| Formula | Space group | System | Functional | a-axis lattice constant [angstrom] | Cell parameter along the b axis [angstrom] | c-axis lattice parameter [angstrom] | Density [g/cm^3] | Nearest-neighbor distance averaged over all atoms [angstrom] | Shortest Ba–neighbor distance in the first coordination shell [angstrom] | experiment |
|---|---|---|---|---|---|---|---|---|---|---|
| BaTeF6 | Fdd2 | -1% uniaxial strain along [010] | r2SCAN meta-GGA | 15.09 | 15.05 | 8.944 | 4.957 | 2.114 | 2.570 | BaTeF6 (Fdd2): a = 15.059, b = 15.206, c = 9.005 Å (diffraction, on the paper's own axes) |